First-principles data

r²SCAN+D3(BJ) gives HgTi2Cl4 (C2/m, monoclinic) (at 1.5 GPa) a lattice constant a of 17.26 Å, a lattice constant b of 3.183 Å, a lattice constant c of 5.773 Å, a density of 4.591 g/cm³, a mean distance to the nearest neighbour of 2.547 Å and a shortest distance from Ti to its first shell of neighbours of 2.429 Å. HSE06 hybrid DFT gives Cu3TaTi2 (Pmmm, orthorhombic) (remark: doubtful: it relaxed to a cell whose proportions differ from the given one's by over 8%) a lowest optical phonon at the zone centre (negative if imaginary) of 62.97 cm⁻¹. DFT (PBEsol) predicts that In3Ge2Bi2 (C2/m, monoclinic) has a volume of 27.0 Å³ per atom. DFT (PBEsol) gives Fe2MnTi3 (P4/mmm, tetragonal) (at 2 GPa) a density of states within about 0.2 eV of the Fermi level of 0.600 states/eV per atom, a spin polarisation near the Fermi level of -28.00 % and a largest spin moment on one atom of 0.404 μB. HSE06+D3(BJ) predicts that As4Te3 (R-3m, rhombohedral) (at 1.5 GPa) has a volume of 23.4 Å³ per atom. DFT (PBEsol) gives dizirconium silicide (I4/mcm, tetragonal) a phonon-limited resistivity at 300 K of 19.2 μΩ cm. Measurements on it find a resistivity of 49.4 μΩ cm (tetragonal). DFT (PBEsol) gives Al5PAs4 (I-4m2) a transverse speed of sound in a polycrystal of 3.430 km/s and an elastic Debye temperature of 403.5 K. PET-OMAD-S (machine-learned potential) gives MoPt2-type Pt2W a volume of 15.0 Å³ per atom. r2SCAN meta-GGA gives GaAlPBi (Pmm2, orthorhombic) (remark: doubtful: the gap is so narrow that the bands may be crossed or inverted) a calculated smallest direct gap of 0.067 eV. HSE06 hybrid DFT predicts that Ag2RuZr (I4/mmm, tetragonal) has a formation energy of -0.14 eV per atom. sX-LDA gives PbSb2S4 (R-3m) a calculated smallest direct gap of 0.691 eV. Measurements on PbSb2S4 (zinkenite, F5_6 orthorhombic, Pnma) find a band gap of 1.13 eV (300 K, photoconductivity spectra). DFT-LDA gives B2 ruthenium aluminide (Pm-3m, cubic) (-1.5% biaxial strain in the (110) plane) a volume of 12.7 Å³ per atom. In the lab, unstrained RuAl (Pm-3m) shows a volume of 13.39 Å³/atom (diffraction).